DFT results

crystal, space group, case, method, remark, calculated energy band gap [eV], experiment
orthorhombic iron disilicide, Cmce, -, r2SCANh, -, 1.55, "band gap = 0.87 eV (β, orthorhombic, 298 K, direct)"
monoclinic cadmium tetraphosphide, P2_1/c, -, HSE06+D3, -, 0.80, band gap = 1.0 eV (monoclinic)
perovskite holmium cobaltite, -, at the r2SCAN+U geometry, DD-RSH-CAM, 4f levels left out, 4.64, -
cubic neodymium hexaboride, Pm-3m, single point on the r2SCAN geometry, HISS, 4f levels left out, 0.00, -
monoclinic lithium trihydrogen selenite, Pc, single point on the r2SCAN geometry, G0W0 from PBE, -, 7.01, "optical gap = 4.9 eV (single crystal, 298 K, approximate value, optical absorption edge)"
TlCl, Pm-3m, -, SCAN, -, 2.45, "band gap = 3.25 eV (CsCl structure, 4.2 K, indirect, X6+ to R6-)"
monoclinic tungsten trioxide, P2_1/c, -, r²SCAN, -, 2.04, band gap = 2.6 eV
orthorhombic Cs2CuNbSe4, Fddd, -, r2SCANh, -, 2.53, -
monoclinic Tl3CuNb2Se12, P2_1/c, -, revPBE, it relaxed far from the starting structure, 1.23, -
orthorhombic TlHgCl3, Pnma, -, RPBE, it relaxed far from the starting structure, 2.97, "band gap = 2.74 eV (single crystal, 292 K, optical absorption edge)"
hexagonal BaV6O11, P6_3/mmc, -, optB86b-vdW, -, 0.00, -
cubic CdSc2S4, Fd-3m, single point on the r2SCAN geometry, G0W0 from r2SCAN, -, 2.46, band gap = 2.3 eV (spinel)